First-principles data

MgPb$_2$S$_2$Se (space group P3m1) by DFT-HSE06 -> calculated minimum direct energy gap 1.234 eV
HfTiMoCu (space group P4mm), neutral vacancy on the Mo sublattice, 32-atom cell by DFT-r2SCAN (remark: doubtful: a label or description may not fit the structure that was computed) -> average outward displacement of the defect's nearest neighbors -0.020 Å
LaRhNiGa$_2$ (space group P4/nmm), (100) surface, 6.4 Å film by DFT-HSE06 -> calculated band gap E$_g$ 0.00 eV
rutile TiO$_2$ (space group P4$_2$/mnm), substitutional Cr impurity at the Ti site, 1 in 8 by optB86b-vdW -> total spin moment m$_s$ of the cell 2 Bohr magnetons, highest spin magnetic moment among all atomic sites 1.900 Bohr magnetons
Co2Ge (space group P4/nmm) by DFT (LDA) -> density of states N(E) averaged over approximately E$_F$ ± 0.2 eV 1.153 states/eV per atom, spin polarization around the Fermi energy -73.42 %, highest spin magnetic moment among all atomic sites 1.123 Bohr magnetons
Fe$_3$In (space group P6$_3$/mmc) by WC -> magnetic moment per atom 1.70 Bohr magnetons per atom
CoPt$_3$ (space group Pm$\bar{3}$m), substitutional Bi impurity at the Pt site, 1 in 24 by PBEsol+DMFT -> largest local d moment surviving at long times in the paramagnet 1.684 Bohr magnetons, instantaneous d-shell moment (maximum over sites) 1.938 Bohr magnetons
PdIn$_2$ (space group I4/mcm) by DFT-r2SCAN -> volume per atom 20.5 Å³/atom
Ni$_2$Zn$_2$Ge (space group P$\bar{3}$m1) by DFT-PBEsol (remark: without LO-TO splitting) -> highest-frequency Γ mode without LO–TO splitting 276 1/cm
Ba$_4$H$_4$Se$_4$I$_3$Br (space group Cm) by DFT-PBEsol -> volume per atom 33.0 Å³/atom
Ca$_5$Se$_4$Te (space group I4/m) by optB86b-vdW -> calculated band gap E$_g$ 1.92 eV
Be4B (space group P4/nmm), (100) surface, 5.0 Å film by rev-vdW-DF2 -> calculated band gap E$_g$ 0.00 eV
Hf$_4$CuSi (space group P4/mcc), neutral vacancy on the Hf sublattice, 24-atom cell, from the pure elements by DFT-r2SCAN -> defect formation energy 3.45 eV
Ti$_2$Ta$_2$Ru$_3$Cu (space group R3m), substitutional Ag impurity at the Cu site, 1 in 4 by DFT-r2SCAN -> substitutional energy 1.03 eV
K$_2$AlGaSe$_4$ (space group C2) by SCAN+rVV10 -> hole effective mass (harmonic mean over directions) 1.068 m0
tetragonal BaTiO3 (space group P4mm), neutral O vacancy (next to 1 Ti), 30-atom cell by DFT-HSE06 (remark: doubtful: the moment doesn't fit the electron count, so bands are partly filled on this k-mesh) -> calculated largest gap near E$_F$ 3.010 eV, calculated energy of the lowest unoccupied state relative to the highest occupied state 0.000 eV, total spin moment m$_s$ of the cell 1.499 Bohr magnetons, highest spin magnetic moment among all atomic sites 0.182 Bohr magnetons [experiment: BaTiO3 (P4mm): band gap 3.3 eV (n-type)]
layered LiMoO2 (space group R-3m), (10-10) surface, 8.0 Å film by HSE12s (remark: doubtful) -> E$_{vac}$ − E$_F$ 3.45 eV
Zr$_3$S$_2$Te$_3$Se (space group P1) by r2SCAN+D3(BJ) -> volume per atom 27.9 Å³/atom
AgAu2I4 (space group C2) by DFT-PBEsol -> volume per atom 33.2 Å³/atom
rutile NiF$_2$ (space group P4$_2$/mnm), substitutional In impurity at the Ni site, 1 in 8 by N12 (remark: doubtful: it includes the strain energy of another functional's geometry) -> substitutional energy -1.41 eV
PdNi$_3$ (space group R$\bar{3}$m), (11$\bar{2}$0) surface, 7.7 Å film by vdW-DF2 -> magnetic moment per atom 0.57 Bohr magnetons per atom
Cd3Zn3S4Se2 (space group P1), neutral Cd vacancy (next to 2 S and 2 Se), 36-atom cell, from the pure elements by DFT-r2SCAN -> defect formation energy 3.94 eV
Nb$_{13}$Au$_3$ (space group Pmmm), neutral vacancy on the Nb sublattice (site 4 of 6), 32-atom cell, Nb-rich by PET-OMat-S (machine-learned potential) -> defect formation energy 2.60 eV
Rb$_4$IrO$_4$ (space group I4/m), neutral O self-interstitial, 36-atom cell by HSEsol (remark: not the ground state) -> calculated largest gap near E$_F$ 1.692 eV, calculated energy of the lowest unoccupied state relative to the highest occupied state 1.692 eV, total spin moment m$_s$ of the cell 12 Bohr magnetons, highest spin magnetic moment among all atomic sites 1.444 Bohr magnetons
InGa$_4$AlP$_4$Sb$_2$ (space group Cm) by DFT-r2SCAN -> In–neighbour distance averaged over the 4 closest atoms 2.594 Å, Ga–neighbour distance averaged over the 4 closest atoms 2.469 Å
LuInO$_3$ (space group Pnma), (001) surface, 10.8 Å film by vdW-DF2 -> calculated minimum direct energy gap 1.649 eV
Be$_{12}$Mo (space group I4/mmm), neutral Mo-on-Be antisite defect (12-fold site), 52-atom cell by HISS -> density of states N(E) averaged over approximately E$_F$ ± 0.4 eV 0.160 states/eV per atom
Ti$_5$Ru (space group P4/mmm), (110) surface, 8.5 Å film by MS1 -> density of states N(E) averaged over approximately E$_F$ ± 0.2 eV 1.135 states/eV per atom
BaPd$_2$Au (space group R$\bar{3}$m), (11$\bar{2}$0) surface, 11.6 Å film by DFT-r2SCAN -> E$_{vac}$ − E$_F$ 3.55 eV
CaCuAs (space group P$\bar{6}$m2), (11$\bar{2}$0) surface, 8.1 Å film by r2SCAN+rVV10 -> ionisation energy 3.63 eV
Bi$_3$Te$_4$ (space group R$\bar{3}$m), 2D sheet, 2 layers by rVV10 -> cleaving energy 0.45 J m⁻²
A-site-ordered perovskite YV$_4$Cu$_3$O$_{12}$ by DFT-r2SCAN -> lattice parameter a 7.289 Å [experiment: a = 7.288 Å (polycrystal)]